[HSE] GaHf2C in No. 166 (remark: doubtful: it includes the strain energy of another functional's geometry): formation enthalpy = -0.84 eV/atom
[r²SCAN+rVV10] GeS2 in No. 122: calculated max. energy gap near E_F = 2.817 eV, calculated gap between the highest occupied and lowest unoccupied levels = 2.817 eV; vs lab value: GeS2 (amorphous): optical gap 3.07 eV
[HSE] CaMg2N2 in P-3m1, As substituting for N, 1 in 18: calculated max. energy gap near E_F = 2.747 eV, calculated gap between the highest occupied and lowest unoccupied levels = 2.747 eV; vs lab value: undoped CaMg2N2 (trigonal P-3m1): band gap 3.2 eV (powder, 300 K, diffuse reflectance)
[GGA-PBEsol] V2Nb2SrO11 in No. 8, point defect Ta_{V} (site 1 of 2), 1 in 4: substitution energy E_sub = -0.72 eV
[MS1] Mo2Ta2S5Se3 in No. 156: density of states within about 0.4 eV of the Fermi energy = 0.355 states/eV per atom
[HISS] CaLa4Ag5 in P4/mmm, (110) surface, 7.8 Å film: calculated VBM–CBM gap = 0.00 eV
[HSE] W2As3 in No. 12, point defect Li_{W} (6-fold site), 1 in 12: density of states within about 0.4 eV of the Fermi energy = 0.260 states/eV per atom
[r²SCAN] ε-FeSi, point defect Ir_{Si}, 6.25% Ir (remark: doubtful: the moment doesn't fit the electron count, so bands are partly filled on this k-mesh): total spin moment m_s of the cell = 22.74 μB, largest local spin magnetic moment μ_spin = 2.379 μB
[HSEsol] Cd3Zn2SeTe4 in R3m: calculated max. energy gap near E_F = 1.236 eV, calculated gap between the highest occupied and lowest unoccupied levels = 1.236 eV
[DFT-LDA] WC-type NbN in P-6m2, Zn substituting for Nb, 25% Zn: density of states within about 0.4 eV of the Fermi energy = 0.431 states/eV per atom
[r²SCAN] Ru2BaGe2 in No. 70: density of states within about 0.2 eV of the Fermi energy = 0.267 states/eV per atom
[GGA-PBEsol] Bi2La4AsN2 in No. 12 (remark: without LO-TO splitting): top zone-centre optical mode = 527 cm⁻¹
[PET-OMat-S (machine-learned potential)] SnSTe in No. 160, neutral point defect V_{S} (site 1 of 2), 24-atom cell, from the pure elements: energy of formation = 0.76 eV
[r²SCAN+D3(BJ)] Ru3W3NbTa5 in No. 6, neutral point defect V_{Ru} (site 1 of 3), 24-atom cell, from the pure elements: energy of formation = 3.46 eV
[r²SCAN+D3(BJ)-ATM] (100)-oriented Sn2InY2 surface in No. 127, 11.6 Å film: WF = 3.36 eV
[GGA-PBEsol] LaCrAs2 in R-3m: atomic volume = 20.9 Å^3/atom
[SOGGA] MgY8S4 in I4/m: density of states within about 0.4 eV of the Fermi energy = 0.754 states/eV per atom
[r²SCAN] AlPt6Zr in No. 123, neutral point defect Pt_{Zr}, 32-atom cell: density of states within about 0.4 eV of the Fermi energy = 0.650 states/eV per atom
[BLYP] (110)-oriented PdY2Ge surface in No. 11, 10.0 Å film (remark: doubtful: it includes the strain energy of another functional's geometry): surface energy per unit area = 1.21 J m⁻²
[HSEsol] Ni5SiSe2 in No. 139, two-dimensional (2D) nanosheet, 2 layers: density of states within about 0.2 eV of the Fermi energy = 0.387 states/eV per atom
[HSE] (110)-oriented Au4VHf surface in No. 123, 7.4 Å film (remark: doubtful): WF = 4.50 eV
[rMS-RPBEl] (11-20)-oriented Au2ScYGe2 surface in No. 156, 6.5 Å film: calculated VBM–CBM gap = 0.00 eV
[r²SCAN] (101)-oriented CuMo4Nb5 surface in No. 123, 9.4 Å film: surface energy per unit area = 3.05 J m⁻²
[HSE] Cs3HoY2Se6 in No. 12 (remark: doubtful): calculated VBM–CBM gap = 2.59 eV
[HSE] zircon-type VLuO4, point defect Cd_{Lu}, 1 in 8 (remark: doubtful: the run may have ended in a false, metastable or unconverged electronic or spin state): calculated max. energy gap near E_F = 4.270 eV, calculated gap between the highest occupied and lowest unoccupied levels = 0.000 eV, largest local spin magnetic moment μ_spin = 0.175 μB; vs lab value: undoped VLuO4 (I41/amd): band gap 3.76 eV (optical absorption)
[GGA-PBEsol] TiIr2Al8 in Immm: bulk elastic modulus = 139 GPa
[HSE03] (100)-oriented Rb5H3Cl2 surface in No. 12, 12.5 Å film: ionisation energy = 4.02 eV
[HSE] ThCs2Cl6 in No. 225, point defect K_{Cs}, 1 in 8: calculated max. energy gap near E_F = 6.486 eV, calculated gap between the highest occupied and lowest unoccupied levels = 6.486 eV
[HSE] MoNb3As6 in No. 8: calculated VBM–CBM gap = 0.00 eV
[TM] Zn4NiRh3 in No. 123, point defect Ir_{Rh} (8-fold site), 1 in 12 (remark: doubtful): density of states within about 0.4 eV of the Fermi energy = 0.611 states/eV per atom
[HSE] MoW2TaAs6 in No. 8, neutral point defect V_{W} (6-fold site), 30-atom cell: density of states within about 0.4 eV of the Fermi energy = 0.308 states/eV per atom
[PET-OMat-S (machine-learned potential)] fcc Ag, point defect Al_{Ag}, 1 in 27: substitution energy E_sub = -0.43 eV